Calculated properties

* FeRhPt in No. 107: DFT (r2SCAN) (remark: not the ground state) net magnetization 1.50 Bohr magnetons per atom
* C14H10Cl4FeO2S7 in P-1, at 4 GPa: HISS net magnetization 0.13 Bohr magnetons per atom
* Sn2Pd2Nd in I4/mmm, No. 139, at the lattice parameters of NdPd2Ge2: DFT (r2SCAN) (remark: doubtful: the cell isn't fully relaxed) net magnetization 0.70 Bohr magnetons per atom
* Fe$_{2}$Pt$_{2}$Ni$_{7}$ in No. 12: DFT (PBEsol) net magnetization 0.94 Bohr magnetons per atom
* Ta$_{2}$MnSe$_{4}$ in No. 12, 120° spiral spin structure: optB86b-vdW net magnetization 0.00 Bohr magnetons per atom
* CuPbF$_{6}$ in No. 147: DFT (PBEsol) (remark: doubtful) net magnetization 0.05 Bohr magnetons per atom
* Co$_{2}$PdNi$_{4}$ in No. 107: rMS-RPBEl net magnetization 0.96 Bohr magnetons per atom
* MnPt$_{3}$O$_{6}$ in No. 65: PBEsol+U (remark: not the ground state) net magnetization 0.50 Bohr magnetons per atom
* CoPt$_{2}$Cu in No. 123: WC net magnetization 0.63 Bohr magnetons per atom
* AmOCl (americium(III) oxychloride) in No. 129, +0.75% [110] uniaxial strain: DFT (PBEsol) net magnetization 2.00 Bohr magnetons per atom
* RhCo$_{2}$Cu$_{2}$Al in No. 44: hybrid DFT (HSE06) net magnetization 0.78 Bohr magnetons per atom
* TaNb2Cr2N5 in Imm2: HSE12 net magnetization 0.47 Bohr magnetons per atom
* KRuO$_{3}$ in No. 14, biaxially strained by +0.5% in the (001) plane: optPBE-vdW net magnetization 0.20 Bohr magnetons per atom
* L12 FePd$_{3}$ in No. 221, -2.4% [110] uniaxial strain: DFT (r2SCAN) net magnetization 1.10 Bohr magnetons per atom; vs measured: unstrained FePd3 (Cu3Au type (L1_2), Pm-3m): saturation moment per atom 0.975 μB
* RhCo4Ga5 in P4/mmm, +1% uniaxial strain along [001], other dimensions held: DFT (PBEsol) net magnetization 0.06 Bohr magnetons per atom
* Sc$_{3}$Cu$_{4}$ in No. 139, biaxially strained by +1.6% in the (001) plane: HISS net magnetization 0.13 Bohr magnetons per atom
* FeRhNi4 in Amm2, -1% biaxial strain in the (001) plane: DFT (r2SCAN) net magnetization 1.12 Bohr magnetons per atom
* MgMnSe$_{2}$ in No. 115, biaxially strained by +2% in the (001) plane, cell otherwise fixed: DFT (LDA) net magnetization 1.25 Bohr magnetons per atom
* BaOsFeO$_{6}$ in No. 162: hybrid DFT (HSE06) net magnetization 0.31 Bohr magnetons per atom
* CsTmO$_{2}$ in No. 166, at the lattice parameters of RbTmO$_{2}$: AM05+U net magnetization 0.50 Bohr magnetons per atom
* Cu$_{2}$Co$_{3}$PtAl$_{2}$ in No. 47, at the lattice parameters of Ir$_{2}$Co$_{3}$PtAl$_{2}$: DFT (r2SCAN) net magnetization 0.61 Bohr magnetons per atom
* Eu$_{4}$MgZn$_{3}$Ge$_{4}$ in No. 44: DFT (PBEsol) net magnetization 2.32 Bohr magnetons per atom
* Mn$_{2}$Ga$_{5}$ in No. 127: DFT (LDA) net magnetization 0.54 Bohr magnetons per atom; vs measured: saturation moment per atom 0.3871 μB (magnetisation measurement)
* MnNi$_{2}$Al$_{3}$ in No. 123: DFT (LDA) net magnetization 0.00 Bohr magnetons per atom
* EuSrTi$_{2}$O$_{6}$ in No. 121, at a pressure of 6 GPa: DFT (PBEsol) net magnetization 0.68 Bohr magnetons per atom
* K$_{2}$NaFeBr$_{6}$ in No. 225: PBEsol+SOC (remark: not the ground state) net magnetization 0.50 Bohr magnetons per atom
* Cr$_{2}$BiTe$_{6}$ in No. 162, FM: DFT (r2SCAN) net magnetization 0.53 Bohr magnetons per atom
* Ni2Fe2Co3 in R3m: DFT (PBEsol) net magnetization 1.52 Bohr magnetons per atom
* PtMn in No. 123, biaxially strained by +2% in the (100) plane: HSE03 net magnetization 0.00 Bohr magnetons per atom
* VNiBi in No. 194: optB88-vdW (remark: not the ground state) net magnetization 0.42 Bohr magnetons per atom
* VAu3 in Pm-3m, spins up-up-down-down: DFT (LDA) net magnetization 0.00 Bohr magnetons per atom
* Fe$_{2}$MnPd in No. 225, at a pressure of 20 GPa: MS-PBEl net magnetization 1.93 Bohr magnetons per atom